Calculated properties

GGA-PBE run on CdI2-type SiS2 (space group P-3m1, #164) finished: average ε_∞ = 7.100, direction-averaged n(0) = 2.665
GGA-PBEsol run on SnSiO4 (space group I41md, #109) finished: average ε_∞ = 4.023, direction-averaged n(0) = 2.006, optical birefringence (extraordinary minus ordinary) = 0.081
GGA-PBEsol run on Cd6S5Se (space group P3m1, #156) (remark: doubtful) finished: average ε_∞ = 6.824, direction-averaged n(0) = 2.612
LDA run on α-CsCl, biaxially strained by +1.5% in the (001) plane, cell otherwise fixed finished: average ε_∞ = 3.106 [experiment: unstrained CsCl (Pm-3m): electronic permittivity = 2.69]
r²SCAN run on hexagonal La2O3, -3% (11-20) biaxial strain finished: average ε_∞ = 4.556, direction-averaged n(0) = 2.135 [experiment: unstrained La2O3 (P-3m1): electronic permittivity = 4 (refractive index squared), refractive index = 2]
GGA-PBE run on wurtzite CdS (space group P63mc), -1.6% biaxial strain in the (0001) plane (remark: doubtful) finished: average ε_∞ = 6.117, direction-averaged n(0) = 2.473 [experiment: unstrained CdS (P63mc): refractive index = 2.5 (average index); unstrained CdS (wurtzite, P63mc): electronic permittivity = 5.31]
GGA-PBEsol run on potassium vanadium niobium oxide (K2VNbO6) (space group Fm-3m, #225) (remark: doubtful) finished: average ε_∞ = 10.06, direction-averaged n(0) = 3.172
GGA-PBE run on Ga2Al2P3As (space group Amm2, #38), [010] axis strained uniaxially by -2.4% (remark: doubtful) finished: average ε_∞ = 9.818, direction-averaged n(0) = 3.133
r²SCAN run on yttrium aluminum nitride (YAlN2) (space group C2/m, #12) finished: average ε_∞ = 5.440, direction-averaged n(0) = 2.332
r²SCAN+D3(BJ)-ATM run on W3MoS7Se (space group P3m1, #156) (remark: doubtful) finished: average ε_∞ = 11.70
GGA-PBEsol run on zinc-blende ZnS (space group F-43m) finished: average ε_∞ = 6.085, direction-averaged n(0) = 2.467, optical birefringence (extraordinary minus ordinary) = 0.000 [experiment: electronic permittivity = 5.13, refractive index = 2.26 (zincblende, at 3000 nm); ZnS (wurtzite, P63mc): size of the birefringence = 0.004 (single crystal, at 1400 nm)]
GGA-PBEsol run on ruthenium selenide (RuSe2) (space group Pnnm, #58), [010] axis strained uniaxially by -2.4% (remark: doubtful) finished: average ε_∞ = 19.19, direction-averaged n(0) = 4.381
GGA-PBEsol run on wurtzite ZnSe (space group P63mc) (remark: doubtful) finished: average ε_∞ = 7.288 [experiment: ZnSe (F-43m): electronic permittivity = 5.7]
r²SCAN run on RbSr2AsBr2 (space group P-6m2, #187) (remark: doubtful) finished: average ε_∞ = 4.297, direction-averaged n(0) = 2.073
GGA-PBEsol run on TeSe5 (space group P1), -1% uniaxial strain along [001] (remark: doubtful) finished: average ε_∞ = 31.41, direction-averaged n(0) = 5.604
PBE+D3(BJ) run on GeS2 (space group P42/nmc, #137) (remark: doubtful) finished: average ε_∞ = 6.510, direction-averaged n(0) = 2.551 [experiment: GeS2 (amorphous): refractive index = 2.2 (at 589 nm)]
GGA-PBE run on Al3PAsSb (space group P3m1) (remark: doubtful) finished: average ε_∞ = 10.10, direction-averaged n(0) = 3.178
LDA run on BaCdPF (space group P4/nmm, #129), biaxially strained by +4.5% in the (001) plane, cell otherwise fixed (remark: doubtful) finished: average ε_∞ = 8.066, direction-averaged n(0) = 2.840
GGA-PBEsol run on copper gallium aluminum oxide (Cu2GaAlO4) (space group P2/m, #10), using the Cu2InAlO4 cell parameters (remark: doubtful) finished: average ε_∞ = 5.563, direction-averaged n(0) = 2.359
GGA-PBEsol run on C2Si (space group P3m1, #156), -3.6% (0001) biaxial strain finished: average ε_∞ = 7.032, direction-averaged n(0) = 2.652, optical birefringence (extraordinary minus ordinary) = 0.041
GGA-PBEsol run on tin sulfide (SnS2) (space group Fd-3m, #227), [110] axis strained uniaxially by +2% (remark: doubtful) finished: average ε_∞ = 7.286, direction-averaged n(0) = 2.699 [experiment: unstrained SnS2 (P-3m1): electronic permittivity = 5.7 (along c, infrared reflectivity), refractive index = 2.16 (at 589 nm, least principal value)]
r²SCAN run on β-Si3N4, +1.2% (0001) biaxial strain finished: average ε_∞ = 4.044 [experiment: unstrained Si3N4 (P63/m): electronic permittivity = 4]
PBE+D3(BJ) run on Al4TeSe2S (space group P3m1, #156) (remark: doubtful) finished: average ε_∞ = 7.079
GGA-PBEsol run on NaPF6 (space group R-3) finished: average ε_∞ = 1.781, direction-averaged n(0) = 1.335, optical birefringence (extraordinary minus ordinary) = 0.000
r²SCAN+D3(BJ)-ATM run on B1 MgS, under an applied pressure of 5 GPa finished: average ε_∞ = 4.938, direction-averaged n(0) = 2.222, optical birefringence (extraordinary minus ordinary) = 0.000 [experiment: MgS (Fm-3m) at ambient pressure: refractive index = 2.271 (at 589 nm, 298 K); MgS (rock-salt, Fm-3m) at ambient pressure: electronic permittivity = 5.11]
GGA-PBE run on Al3As2Sb (space group P3m1, #156) (remark: doubtful) finished: average ε_∞ = 10.79, direction-averaged n(0) = 3.285
r²SCAN run on zirconium selenide (ZrSe2) (space group P42/nmc, #137) (remark: doubtful) finished: average ε_∞ = 15.46
PBE+D3(BJ)-ATM run on hafnium titanium oxide (HfTiO4) (space group I41/amd, #141), using the HfSiO4 cell parameters finished: average ε_∞ = 4.953, direction-averaged n(0) = 2.226, optical birefringence (extraordinary minus ordinary) = 0.167 [experiment: HfTiO4 (orthorhombic, Pbcn): refractive index = 2.2 (film, at 550 nm, annealed, XPS Hf:Ti 0.38:0.62)]
GGA-PBE run on magnesium cadmium selenide (MgCdSe2) (space group R3m, #160), +1% (10-10) biaxial strain (remark: doubtful) finished: average ε_∞ = 5.941, direction-averaged n(0) = 2.437
PBE+D3(BJ) run on hafnium sulfide (HfS3) (space group P21/m, #11), +1.5% (001) biaxial strain (remark: doubtful) finished: average ε_∞ = 7.507, direction-averaged n(0) = 2.740
PBE+D3(BJ) run on Ga2SeS (space group P63mc, #186), biaxially strained by +1.5% in the (0001) plane, cell otherwise fixed (remark: doubtful) finished: average ε_∞ = 7.165, direction-averaged n(0) = 2.677 [experiment: unstrained Ga2SeS (alloy, P63/mmc): electronic permittivity = 6.21 (single-oscillator fit of optical refractive index)]
GGA-PBE run on rock salt SrSe finished: average ε_∞ = 5.185, direction-averaged n(0) = 2.277, optical birefringence (extraordinary minus ordinary) = 0.000 [experiment: electronic permittivity = 4.8 (rock-salt), refractive index = 2.22 (at 589 nm)]